First-principles data

## ordered Cs0.5K0.5Br (space group R-3m)
PET-MAD-S 1.6 (machine-learned potential) results
cell volume per atom: 42.0 Å^3/atom

## CoPd3 (space group P4/mmm), +2% biaxial strain in the (001) plane
SOGGA results
lowest zone-center optical phonon frequency (negative if imaginary): 121.4 cm^-1

## ordered Cd0.2Zn0.8O (space group R3m)
r²SCAN results
remark: without LO-TO splitting
highest optical phonon frequency at Γ: 586 cm^-1

## CsNbF6 (space group R-3m)
HSE results
cell volume per atom: 20.4 Å^3/atom
expt.: CsNbF6 (R-3): volume 18.22 Å³/atom (diffraction)

## BaSiP2O8 (space group C2/m), -3% uniaxial strain along [010], other dimensions held
r²SCAN results
static relative permittivity: 7.4

## MgIn5O8 (space group F-43m)
GGA-PBEsol results
electronic density of states near the Fermi level (within about 0.4 eV): 0.078 states/eV per atom
arithmetic mean of the Voigt and Reuss shear moduli: 48.75 GPa
aggregate Young's modulus Y (VRH): 131.0 GPa
elastic stiffness coefficient c11: 190.2 GPa
elastic stiffness coefficient c12: 114.3 GPa
elastic stiffness coefficient c44: 57.61 GPa

## BeZnS2 (space group Cm)
GGA-PBEsol results
computed band-gap energy: 2.90 eV

## Rb2CP2 (space group C2/m)
PET-OMat-S (machine-learned potential) results
cell volume per atom: 33.8 Å^3/atom

## RhIn2 (space group P4/mmm)
WC results
remark: doubtful: it includes the strain energy of another functional's geometry
formation energy from the elements: -0.33 eV/atom

## Ta4Ga2CN (space group P-3m1)
HSE results
computed band-gap energy: 0.00 eV

## CsKScInCl6 (space group R3)
r²SCAN results
length of lattice vector a: 7.876 angstrom
unit cell dimension c: 17.87 angstrom
mass per unit volume: 2.825 g/cm^3
mean nearest-neighbor separation: 2.725 angstrom

## NbV2C2 (space group R-3m)
r²SCAN results
cell volume per atom: 11.1 Å^3/atom

## Mg3GaN (space group Pm-3m)
SevenNet-l3i5 (machine-learned potential) results
lowest zone-center optical phonon frequency (negative if imaginary): 160.8 cm^-1

## HfTeHI (space group Cm)
r2SCAN+D3(BJ) results
cell volume per atom: 22.6 Å^3/atom

## MoNi2Al (space group P4/mmm)
r²SCAN results
electronic density of states near the Fermi level (within about 0.2 eV): 0.833 states/eV per atom
average Fermi velocity: 3.556 10⁵ m/s
arithmetic mean of the Voigt and Reuss shear moduli: 98.50 GPa
aggregate Young's modulus Y (VRH): 256.2 GPa
elastic stiffness coefficient c11: 343.0 GPa
elastic stiffness coefficient c12: 127.1 GPa

## Si3MoRu2 (space group P4/mmm)
MS0 results
electronic density of states near the Fermi level (within about 0.4 eV): 0.470 states/eV per atom

## CaAgSb (space group P6_3mc)
SevenNet-0+D3(BJ) (machine-learned potential) results
remark: without LO-TO splitting
highest optical phonon frequency at Γ: 163 cm^-1

## PtCo2Pd (space group P4mm), cell parameters taken from FeCo2Pd
AM05 results
electronic density of states near the Fermi level (within about 0.2 eV): 0.966 states/eV per atom
average Fermi velocity: 3.792 10⁵ m/s
near-EF spin polarization: -39.88 %
largest local magnetic moment (spin contribution): 1.736 Bohr magnetons

## LiNaMoS4 (space group I-4)
HSE results
computed band-gap energy: 2.34 eV

## CsNaMgSe2 (space group I-4m2)
GGA-PBEsol results
S-wave velocity of the polycrystalline material: 1.743 km s⁻¹
Debye temperature ΘD from the average sound velocity: 186.3 K

## SrCaAg4 (space group Cm)
HSE results
electronic density of states near the Fermi level (within about 0.4 eV): 0.340 states/eV per atom
ΔE_mix vs. Imma CaAg2 and Imma SrAg2: 5.976 meV/atom

## YLuSbTe (space group C2/m)
optB88-vdW results
electronic density of states near the Fermi level (within about 0.4 eV): 0.421 states/eV per atom

## CaSnTi2O6 (space group Amm2)
mBJ results
me*: 1.61 m_0

## SrPdAl3 (space group I4mm), shear strain of +3.38% between the [001] and [110] directions
HISS results
electronic density of states near the Fermi level (within about 0.2 eV): 0.334 states/eV per atom
energy relative to the unstrained structure: 2.251 meV/atom
shear stress: 1.219 GPa

## Ba3LaO4 (space group C2/m)
SevenNet-0 (machine-learned potential) results
bulk modulus: 66 GPa

## NbMo3 (space group Fm-3m)
r2SCAN+rVV10 results
formation energy from the elements: -0.09 eV/atom

## HfCu2 (space group I4/mmm)
rev-vdW-DF2 results
electronic density of states near the Fermi level (within about 0.2 eV): 0.476 states/eV per atom
average Fermi velocity: 2.797 10⁵ m/s

## CuAl2 (space group P2/m)
HSE03 results
computed band-gap energy: 0.00 eV
expt.: CuAl2 (CuAl2 type, I4/mcm): band gap 0 eV (a metal, no gap)

## Zr3PtAl3Si2 (space group P-62m)
PET-OMat-S (machine-learned potential) results
remark: without LO-TO splitting
highest optical phonon frequency at Γ: 346 cm^-1

## zinc-blende InP
RPA@r2SCAN results
formation energy from the elements: -0.31 eV/atom
expt.: formation enthalpy -22 kcal/mol (sphalerite, 298 K)

## CdCu2SiSe4 (space group I-42m)
HSE results
computed direct band gap: 1.535 eV
hole eff. mass (directional harmonic avg.): 0.374 m_0

## CdAs2 (space group I4_122)
r²SCAN results
cell volume per atom: 25.4 Å^3/atom